Simulation summary

CaPtZn2 (P4/mmm) / DFT-PBEsol / C33: 115.4 GPa / C44: 28.81 GPa / unscreened plasma energy averaged over polarisation directions: 6.667 eV / bare in-plane plasma frequency ω_p,ab: 6.610 eV / intraband plasma energy for polarisation parallel to the c axis: 6.778 eV / orientationally averaged ρλ figure of merit: 10.11 10⁻¹⁶ Ω m²
ZnIn3BiTe4 (P1) / HSEsol / theoretical direct band gap: 1.109 eV
NaRuO3 (R-3c) / DFT-PBEsol / cell length a: 5.333 angstrom / c-axis lattice parameter: 12.98 angstrom / density ρ: 5.361 g/cm3 / average nearest-neighbor distance ⟨d_NN⟩: 1.992 angstrom
In2B2AsBi3 (C2) / DFT (LDA) / heat of formation: 0.39 eV/atom
ZrTi3C4 (Pmmm) / DFT-r2SCAN / V/N: 10.9 Å³ per atom
GeClBr (C2/m), at 1 GPa / DFT (LDA) / V/N: 24.6 Å³ per atom
Be2Zn3CdSeS3Te2 (P1) / PET-MAD-S 1.6+D3(BJ) (machine-learned potential) / heat of formation: -0.80 eV/atom
Rh3Al (Pm-3m) / MS0 / electronic density of states near the Fermi level (within about 0.2 eV): 0.831 states/eV per atom / mean magnitude of the group velocity on the Fermi surface: 3.632 10⁵ m/s
Cs2NaInI4 (P2/m) / r2SCAN+rVV10 / heat of formation: -1.54 eV/atom
RbAgTiF6 (P312) / DFT-r2SCAN (remark: without LO-TO splitting) / highest phonon wavenumber at q = 0 (without LO–TO splitting): 590 cm⁻¹
W2Mo (Cmmm) / DFT-PBEsol (remark: without LO-TO splitting) / highest phonon wavenumber at q = 0 (without LO–TO splitting): 254 cm⁻¹
Au5ZnAl2 (Cmmm) / DFT-HSE06 / theoretical bandgap energy: 0.00 eV
WMo2Ru2 (Fmm2) / DFT-r2SCAN / electronic density of states near the Fermi level (within about 0.4 eV): 0.867 states/eV per atom / highest zone-center phonon frequency of the computed cell: 260.5 cm⁻¹
LaZr2Ir2 (I4/mmm), at 3 GPa / DFT-PBEsol / lowest zone-centre optic mode frequency (negative when imaginary): 80.72 cm⁻¹
SnZrSe4 (I-4) / DFT-HSE06 / theoretical bandgap energy: 1.71 eV
Ba2Cu2CoO2Se2 (I4/mmm) / r2SCAN+SOC / magnetic moment per atom: 0.24 Bohr magnetons per atom
Mg3Ti3In2 (Amm2) / PET-OMat-S (machine-learned potential) / bulk modulus B: 62 GPa
PdAlO2 (R-3m) / DFT-PBEsol / electronic density of states near the Fermi level (within about 0.2 eV): 0.122 states/eV per atom / G_Hill: 99.72 GPa / VRH Young's modulus: 257.3 GPa / C11: 342.0 GPa / C12: 109.0 GPa / C13: 85.72 GPa
ordered Ta0.2Nb0.8N (P-6m2) / DFT-PBEsol (remark: without LO-TO splitting) / highest phonon wavenumber at q = 0 (without LO–TO splitting): 621 cm⁻¹
TaGe (I41/amd) / mBEEF / electronic density of states near the Fermi level (within about 0.2 eV): 0.715 states/eV per atom / mean magnitude of the group velocity on the Fermi surface: 4.776 10⁵ m/s
ordered SrGaAlTe0.5S3.5 (Cm), +2.4% uniaxial strain along [100], other dimensions held / DFT-PBEsol (remark: without LO-TO splitting) / highest phonon wavenumber at q = 0 (without LO–TO splitting): 453 cm⁻¹
LiNbO3-type ZnTiO3 (R3c), +3% biaxial strain in the (0001) plane / HLE17 / theoretical bandgap energy: 3.01 eV; vs measured: unstrained ZnTiO3 (R-3): band gap = 3.1 eV
Pt2CuAl (P4/mmm) / LAK / heat of formation: -0.72 eV/atom
LaFeMnSi2 (I-4m2) / DFT (LDA) / magnetic moment per atom: 0.45 Bohr magnetons per atom
TiCoAl (I4mm) / DFT-r2SCAN / intrinsic resistivity at 300 K: 48.7 μΩ-cm
In2Te (P-3m1) / DFT-r2SCAN / lowest zone-centre optic mode frequency (negative when imaginary): 68.24 cm⁻¹
In2H2O2SeS (Pm) / r2SCAN+D4 / CBM effective mass: 0.23 m_e
ordered AlP0.8As0.2 (I-4m2), -2.4% uniaxial strain along [100] / DFT-PBEsol / V/N: 20.7 Å³ per atom
ordered Zn0.5Hg0.5TiO3 (R3), +1.2% uniaxial strain along [0001] / DFT-r2SCAN / lowest zone-centre optic mode frequency (negative when imaginary): 85.44 cm⁻¹ / direction-averaged optical dielectric constant: 5.816 / orientationally averaged refractive index in the long-wavelength limit: 2.412 / optical birefringence (extraordinary minus ordinary): -0.177
tetragonal InTe / PET-OMat-S (machine-learned potential) / V/N: 33.8 Å³ per atom; vs measured: InTe (Fm-3m): volume = 29.22 Å³/atom (diffraction)
MoMn2Al (Fm-3m) / LDA (VWN) / theoretical bandgap energy: 0.00 eV
AsOF (Pna2_1) / evGW0@PBEsol / theoretical direct band gap: 6.962 eV